Crystal & Symmetry & System & expt. & Functional & Result \\
\hline
fcc Ca(110) surface & - & 17.4 Å thick film & - & r²SCAN & density of states within about 0.2 eV of the Fermi energy 1.210 states/eV per atom \\
LiIO3 & P3 & Sn substituting for I, 1 in 6 & undoped LiIO3 (P63): band gap 4.0 eV (room-temperature experimental gap) & r²SCANh & calculated max. energy gap near EF 3.128 eV; calculated E_gap (HOMO-LUMO) 0.000 eV; total magnetic moment per cell 1 μ_B; maximum local spin moment 0.186 μ_B \\
FeNaAs & P4/nmm & neutral Fe vacancy (VFe), 24-site supercell & - & r²SCAN+rVV10 & density of states within about 0.4 eV of the Fermi energy 0.435 states/eV per atom; near-EF spin polarization 5.43 %; total magnetic moment per cell 20.07 μ_B; maximum local spin moment 2.821 μ_B \\
In2Ag9Au & P4/mmm & - & - & revPBE+D3(BJ) & density of states within about 0.4 eV of the Fermi energy 0.278 states/eV per atom \\
PbF4 & I4/mmm & 2D slab, 2-layer & - & r²SCAN+D3(BJ) & electron affinity (EA) 8.02 eV \\
ordered PtCd0.5Zn0.5 & - & (110)-oriented film, slab thickness of about 8 Å & - & GGA-PBEsol & density of states within about 0.2 eV of the Fermi energy 0.357 states/eV per atom \\
2H-TaS2 & - & 2D slab, thickness 1 layer & - & PBE+D3(BJ) & cleavage energy 0.56 J/m2 \\
AlCoFe2 & P4/mmm & neutral Fe vacancy (VFe), 32-site supercell & - & GGA-PBE & average outward breathing displacement of the defect's nearest neighbours -0.030 Å; maximum atomic displacement in the host lattice 0.079 Å \\
C49 ZrSi2(001) surface & - & 5.5 Å thick film & - & GGA-PBE & average nearest-neighbour interatomic distance 2.543 Å; distance between the top and bottom atomic planes of the slab 3.857 Å; minimum nearest-neighbour distance 2.372 Å \\
ordered PtGe0.5Si0.5(100) surface & Pmma & 9.8 Å thick film & - & LDA (VWN) & density of states within about 0.2 eV of the Fermi energy 0.194 states/eV per atom \\
TiSiN2O(010) surface & Cc & 5.8 Å thick film & - & PW91 & electron affinity (EA) 3.17 eV \\
TaSiC2 & P63mc & Fe dopant on a Si site (FeSi), 1 out of 8 & - & GGA-PBE & ΔE_sub 1.23 eV \\